Simulation summary

Compound  Symmetry  Case  Theory  Remark  Result  experimental value
Cr₄Al₃ intermetallic  I4/mmm  +1.6% biaxial strain in the (001) plane  MACE-MPA-0 (machine-learned potential)  -  energy relative to the unstrained cell 5.138 meV/atom; mean in-plane stress, positive in tension 3.918 GPa  -
FeCu intermetallic  P4/mmm  -  MACE-MPA-0 (machine-learned potential)  -  shear modulus (Hill average) 53.85 GPa; Young's modulus (Hill average) 144.2 GPa; elastic constant C11 265.9 GPa; elastic constant C12 59.82 GPa; elastic constant C13 119.8 GPa; elastic constant C33 208.4 GPa  -
A-type Sc₂O₃  -  -  LDA  -  volume 10.5 Å³/atom  Sc2O3 (Ia-3): volume 11.89 Å³/atom (296 K, diffraction)
Nb₂Re₂S₅Te₃  P3m1  -  HSE06+D3(BJ)  -  density of states within about 0.4 eV of the Fermi level 0.566 states/eV per atom  -
barium lead chloride BaPbCl₄  P4/mmm  -  QSGW  -  calculated band gap 5.89 eV  -
aluminum tin oxide Al₂Sn₂O₇  C2/c  -  mBEEF  doubtful  hole mass (harmonic mean over directions) 1.797 m_e  -
HfTiCoIn intermetallic  P4mm  -  LDA  -  volume 16.2 Å³/atom  -
MnPt₇ intermetallic  I4/mmm  +1.5% uniaxial strain along [110]  r2SCAN  -  volume 15.2 Å³/atom  -
calcium telluride CaTe  R3̄m  -  LDA  -  volume 39.0 Å³/atom  CaTe (Fm-3m): volume 31.93 Å³/atom (diffraction)
cobalt nickel silicide CoNi₃Si₄  Pmc2₁  -  GFN1-xTB (tight binding)  doubtful: it relaxed to a cell whose proportions differ from the given one's by over 8%  volume 13.3 Å³/atom  -
tetragonal HfO₂  -  +1.5% shear strain between [001] and [110]  HSE06  doubtful: two programs disagree under PBEsol  mean distance to the nearest neighbour 2.051 Å; shortest distance from O to its first shell of neighbours 2.051 Å; longest distance from O to its first shell of neighbours 2.055 Å  -
Ag2SnBiTe4  Imma  Imma order with 62% unlike pairs  r²SCAN-L  -  density of states within about 0.4 eV of the Fermi level 0.413 states/eV per atom  -